Al1 C1 V2 (space group P63/mmc, no. 194), at the lattice parameters of Ti2AlC by GGA-PBEsol → D(E) averaged from about 0.2 eV below to about 0.2 eV above E_F 0.670 states/eV per atom
rock salt SiC by PBE+D4 → D(E) averaged from about 0.2 eV below to about 0.2 eV above E_F 0.130 states/eV per atom, energy per atom referenced to the Cm structure -172.2 meV per atom
Bi3 Ga2 In2 Sb1 (space group Pm, no. 6) by SCAN (remark: doubtful) → D(E) averaged from about 0.2 eV below to about 0.2 eV above E_F 0.255 states/eV per atom
Al5 Au4 Cu1 (space group P-6m2, no. 187) by r2SCAN+rVV10 → D(E) averaged from about 0.2 eV below to about 0.2 eV above E_F 0.359 states/eV per atom
hcp Mg (space group P63/mmc), at 8 GPa by SCAN → D(E) averaged from about 0.2 eV below to about 0.2 eV above E_F 0.344 states/eV per atom
Au1 Li3 (space group Fm-3m, no. 225) by GGA-PBEsol → D(E) averaged from about 0.2 eV below to about 0.2 eV above E_F 0.332 states/eV per atom, mean magnitude of the group velocity on the Fermi surface 7.100 10⁵ m/s
WMnB8 (space group P2/m) by GGA-PBEsol → D(E) averaged from about 0.2 eV below to about 0.2 eV above E_F 0.159 states/eV per atom, DOS spin polarization near E_F 19.40 %, maximum spin magnetic moment on a single atom 0.603 Bohr magnetons
Al1 Co1 Ni1 Pt1 (space group Pmmm, no. 47) by r2SCAN meta-GGA → D(E) averaged from about 0.2 eV below to about 0.2 eV above E_F 0.472 states/eV per atom, mean magnitude of the group velocity on the Fermi surface 3.718 10⁵ m/s, DOS spin polarization near E_F -52.33 %, maximum spin magnetic moment on a single atom 1.817 Bohr magnetons
MoSeTe (space group P3m1) by optB88-vdW (remark: doubtful) → D(E) averaged from about 0.2 eV below to about 0.2 eV above E_F 0.351 states/eV per atom
Rh1 Ru1 (space group C2, no. 5), under biaxial strain of +1% in the (010) plane by GGA-PBEsol → D(E) averaged from about 0.2 eV below to about 0.2 eV above E_F 0.984 states/eV per atom, E(ε) − E(0) 5.056 meV per atom, mean biaxial stress (tension positive) 6.184 GPa
face-centered cubic Co by WC → D(E) averaged from about 0.2 eV below to about 0.2 eV above E_F 1.190 states/eV per atom, mean magnitude of the group velocity on the Fermi surface 3.682 10⁵ m/s, DOS spin polarization near E_F -73.54 %, maximum spin magnetic moment on a single atom 1.702 Bohr magnetons; vs lab value: Co (cubic close-packed (fcc), nanocrystalline, Fm-3m): ordered moment = 1.8 μB (film, 21.6 nm, for Co, 300 K, SQUID magnetometry)
D023 ZrAl3 (space group I4/mmm, no. 139) by GGA-PBEsol → D(E) averaged from about 0.2 eV below to about 0.2 eV above E_F 0.271 states/eV per atom
L12 LaPb3 (space group Pm-3m), +2% biaxial strain in the (001) plane by r2SCAN+SOC → D(E) averaged from about 0.2 eV below to about 0.2 eV above E_F 0.652 states/eV per atom, mean biaxial stress (tension positive) 0.989 GPa
C4 Ge1 Si5 (space group Imm2, no. 44), (001) in-plane biaxial strain of -2.25%, no out-of-plane cell relaxation by r2SCAN meta-GGA → D(E) averaged from about 0.2 eV below to about 0.2 eV above E_F 0.082 states/eV per atom, mean biaxial stress (tension positive) -10.53 GPa
Nb1 Se3 Te1 W1 (space group P3m1, no. 156), under biaxial strain of +2.25% in the (0001) plane by optB88-vdW → D(E) averaged from about 0.2 eV below to about 0.2 eV above E_F 0.572 states/eV per atom
C4 Nb1 Ta2 V1 (space group Pmm2, no. 25), -2.25% [100] uniaxial strain, lateral dimensions fixed by r2SCAN meta-GGA (remark: doubtful: the average over energy may be far from the value at the Fermi level itself, and can even change the other way) → D(E) averaged from about 0.2 eV below to about 0.2 eV above E_F 0.388 states/eV per atom
rock salt ZrN (space group Fm-3m, no. 225) by r2SCAN+rVV10 → D(E) averaged from about 0.2 eV below to about 0.2 eV above E_F 0.321 states/eV per atom, mean magnitude of the group velocity on the Fermi surface 10.56 10⁵ m/s, Hill-averaged shear modulus G_H 158.7 GPa, Young's modulus (Voigt–Reuss–Hill average) 397.9 GPa, elastic constant C11 572.3 GPa, elastic constant C12 117.4 GPa; vs lab value: shear modulus = 153 GPa (rock salt, average shear modulus), Young's modulus = 500 GPa (cubic), C11 = 471 GPa (295 K, neutron scattering), C12 = 88 GPa (295 K, neutron scattering)
Ge1 Nb1 Si3 Ti3 (space group Pm, no. 6) by GGA-PBE → D(E) averaged from about 0.2 eV below to about 0.2 eV above E_F 0.584 states/eV per atom
N2 Ti1 W1 (space group P-6m2, no. 187), 4 GPa by r2SCAN meta-GGA → D(E) averaged from about 0.2 eV below to about 0.2 eV above E_F 0.402 states/eV per atom, mean magnitude of the group velocity on the Fermi surface 2.292 10⁵ m/s
Mo2 Ti1 (space group Fmmm, no. 69), +2% [010] uniaxial strain, lateral dimensions fixed by GGA-PBEsol → D(E) averaged from about 0.2 eV below to about 0.2 eV above E_F 1.058 states/eV per atom, mean magnitude of the group velocity on the Fermi surface 4.496 10⁵ m/s
BaZrTe6 (space group Amm2), +0.75% biaxial strain in the (001) plane by PBE+D3(BJ) (remark: doubtful) → D(E) averaged from about 0.2 eV below to about 0.2 eV above E_F 0.377 states/eV per atom
S3 Se1 Ti1 W1 (space group P3m1, no. 156) by GGA-PBE (remark: doubtful) → D(E) averaged from about 0.2 eV below to about 0.2 eV above E_F 0.182 states/eV per atom
Fe1 Ni7 (space group C2/m, no. 12) by GGA-PBEsol → D(E) averaged from about 0.2 eV below to about 0.2 eV above E_F 1.247 states/eV per atom, DOS spin polarization near E_F -73.13 %, maximum spin magnetic moment on a single atom 2.733 Bohr magnetons
Cd1 Ge2 In2 (space group I41/amd, no. 141) by WC → D(E) averaged from about 0.2 eV below to about 0.2 eV above E_F 0.453 states/eV per atom